Computed values

formula & space group & system & method & remark & result & experimental value \\
\hline
Ba3Fe2O6 & R-3c & - & r2SCAN+U & - & heat of formation -2.4 eV/atom & - \\
NiPZr$_2$ & No. 11 & (10$\bar{1}$) facet, nonmagnetic calculation & r2SCAN & - & surface energy σ 1.7 J m-2 & - \\
C$_3$N$_6$Sc$_2$ & No. 167 & - & r2SCAN & - & mass density 2.35 g/cc; energy relative to competing phases -66 meV/atom; energy of cohesion 6.29 eV/atom & - \\
orthorhombic CaO$_3$V & No. 62 & (010) facet & r2SCAN & on the CaO side of (010), nearest to Ca and O & DFT-r2SCAN reaction barrier for H$_2$ dissociation starting from the free molecule and clean surface 0.045 eV; ΔE‡_diss(H$_2$*, r²SCAN) 0.15 eV; r²SCAN transition state energy for dissociative chemisorption of H$_2$ 0.05 eV & - \\
Q-phase NaNbO$_3$ & - & - & r2SCAN & - & atomic volume 12 A^3/atom & volume 12.28 Å³/atom (diffraction) \\
NaSbI4 & C2/m & - & G0W0 with spin-orbit coupling & - & computed band gap 2.3 eV & - \\
TlPt2Se3 & P-3m1 & - & r2SCAN+rVV10 & - & atomic volume 23 A^3/atom & - \\
FeO$_{32}$Y$_{15}$ & No. 8 & - & r2SCAN & the magnetic order is undecided & max. atomic moment 3.86 μB; net magnetization 0.10 T; min(E$_{non}$-FM) − E$_{FM}$ 0.0 meV per magnetic atom & - \\
L12 Pt$_3$Y & - & (111) facet & the study of adsorption in the RPA (on RPBE's orbitals and structures) & - & ΔE$_{RPA}$(top − best non-top site) for CO -0.01 eV & - \\
Ca16Bi31SbO64 & Cm & - & r2SCAN+rVV10 & - & mass density 7.26 g/cc; energy of cohesion 4.57 eV/atom & - \\
CuGaTm & No. 62 & - & r2SCAN & - & shear modulus μ 58 GPa; elastic modulus 145 GPa & - \\
Be$_{15}$Cu$_8$Ga$_8$SnTe$_{32}$ & No. 81 & - & HSEsol & - & mass density 5.66 g/cc; energy relative to competing phases 44 meV/atom & - \\
BeTe$_2$Zn & No. 122 & - & r2SCAN & - & atomic volume 25 A^3/atom & - \\
BiInS$_2$ & No. 11 & - & r2SCAN & - & atomic volume 27 A^3/atom & - \\
Ca2AuZn5 & Cmcm & (132) surface & BEEF-vdW, on RPBE's structures & relaxed again to a volume 9% larger than its try's & BEEF-vdW adsorption energy of OH -1.67 eV; E$_{ads}$(Cl) from BEEF-vdW -2.25 eV; difference in adsorption energies (Cl minus OH) at the BEEF-vdW level -0.59 eV & - \\
AgPd$_5$Te$_8$ & No. 216 & (311) facet & r2SCAN & - & surface energy σ 0.4 J m-2 & - \\
As$_8$In$_7$MnS$_{32}$ & No. 82 & - & r2SCAN+rVV10 & - & heat of formation -0.3 eV/atom & - \\
Ga24SnGe5O48 & P2/m & - & r2SCANh & - & heat of formation -2.0 eV/atom & - \\
Ag5In3 & C2/c & - & r2SCAN & - & mass density 9.49 g/cc; energy relative to competing phases 19 meV/atom; energy of cohesion 2.73 eV/atom; density of states at the Fermi level 0.30 per eV per atom & - \\
N$_4$Sc$_3$Ti & No. 65 & H$_{\mathrm{i}}$ & r2SCAN & - & binding energy for single-H insertion -1.58 eV; relaxation volume Ω$_{rel}$ of an interstitial hydrogen atom 5.0 Å3; difference in total cell magnetic moment (with minus without one interstitial H atom) 0.00 μB & - \\
rorisite (CaClF) & P4/nmm & - & r2SCAN+rVV10 & - & magnetic moment 0.0 μB per atom & - \\
ordered GaAs$_{0.125}$P$_{0.875}$ & No. 216 & - & HSE06 & - & lowest antisite pair formation energy 3.18 eV & - \\
AgO$_2$Rh & No. 194 & (10$\bar{1}$2) facet & r2SCAN+U+rVV10 & - & surface energy σ 1.7 J m-2 & - \\
Cu$_{16}$Cd$_{8}$Sn$_{7}$ReTe$_{16}$S$_{16}$ & Fmm2 & - & r2SCAN+rVV10 & - & bulk modulus B$_0$ 62 GPa & - \\
CCuNb$_2$S$_2$ & No. 156 & (0001) facet & r2SCAN & - & surface energy σ 0.8 J m-2 & - \\
B$_4$TaW$_2$ & No. 71 & (112) facet & r2SCAN & - & surface energy σ 2.1 J m-2 & - \\
Pr$_4$Sn$_{15}$Sr & No. 123 & - & r2SCAN & - & shear modulus μ 23 GPa; elastic modulus 60 GPa & - \\
In$_6$O$_{12}$W & No. 148 & - & r2SCAN with spin-orbit coupling & - & Rashba-like share of the spin pattern at the bottom of the conduction band (r2SCAN meta-GGA) 0.00 %; valley splitting at the valence band maximum (r2SCAN) 0.000 meV & - \\
N$_3$Sc$_2$Zr$_4$ & No. 136 & - & r2SCAN & - & magnetic moment 0.0 μB per atom & - \\
Co$_3$Ga$_2$MnV$_2$ & No. 224 & - & r2SCAN & - & mass density 8.27 g/cc; energy relative to competing phases 39 meV/atom; energy of cohesion 4.33 eV/atom; density of states at the Fermi level 0.27 per eV per atom & - \\
BiO$_3$Sr & No. 14 & - & r2SCAN+rVV10 & - & Wulff shape elongation 1; particle flatness (Wulff model) 1.05; dominant facet family's share of the equilibrium crystal shape (ECS) area 22 %; weighted surface energy of the Wulff shape 0.90 J m-2; E$_f$ of a 5 nm nanoparticle -1.956 eV/atom; sphericity of the Wulff shape 0.95 & - \\
GeO$_4$Zn$_2$ & No. 62 & - & DD-RSH-CAM with spin-orbit coupling & - & computed band gap 6.1 eV & GeO4Zn2 (R-3): band gap 4.4 eV (powder, diffuse reflectance) \\